First-principles data

defect chalcopyrite Ga₂CdTe₄ was studied in r2SCAN+rVV10, where its V/N equals 32.0 Å³ per atom. Measurements on it find a volume of 31.32 Å³/atom (diffraction).
Within GGA-PBEsol, orthorhombic Cu₄BaTe₂ (Cmmm, #65) is found to have a V/N of 20.4 Å³ per atom.
monoclinic SrTeO₃ (P2₁/c, #14) (nonmagnetic calculation) was studied in r²SCAN, where its V/N equals 17.1 Å³ per atom. Measurements on SrTeO3 (C2) find a volume of 17.89 Å³/atom (295 K, diffraction).
Within HSE06, monoclinic TeSeO₄ (C2, #5) is found to have a V/N of 15.2 Å³ per atom. Experiment gives TeSeO4 (P1) a volume of 15.14 Å³/atom (diffraction).
CrTi2V2O8 (P1) was studied in r2SCAN+U, where its V/N equals 10.4 Å³ per atom.
AlBO3 (Pbca) (no spin) was studied in r²SCAN, where its V/N equals 7.7 Å³ per atom. In the lab, AlBO3 (R-3c) shows a volume of 7.91 Å³/atom (diffraction).
Within HSE06+D3, wurtzite BeTe is found to have a V/N of 21.3 Å³ per atom.
Within r²SCAN, hexagonal Hg₃CuPd₅ (P6₃/mcm, #193) is found to have a V/N of 16.6 Å³ per atom.
Within r2SCAN+rVV10, orthorhombic In₄ZnON₄ (Cmc2₁, #36) is found to have a V/N of 14.7 Å³ per atom.
hexagonal ZnCu₃Mg₂ (P6₃/mmc, #194) was studied in GGA-PBEsol, where its V/N equals 14.2 Å³ per atom.
ScFePt2 (P4/mmm) was studied in r²SCAN, where its V/N equals 15.4 Å³ per atom.
Within r2SCAN+rVV10, CsLaIn4I8 (I-4) is found to have a V/N of 40.1 Å³ per atom.
Within r²SCAN, RuPtAl2 (P4/mmm) is found to have a V/N of 13.7 Å³ per atom.
Within r²SCAN, rhombohedral Cd₂CeBa₂As₄ (R3̄m, #166) is found to have a V/N of 29.2 Å³ per atom.
triclinic ordered Cd₀.₂₅Zn₀.₇₅Sb₂O₄ (P1, #1) was studied in r2SCAN+rVV10, where its V/N equals 15.6 Å³ per atom.
Within r²SCAN, AcAlO3 (Pm-3m) is found to have a V/N of 11.5 Å³ per atom.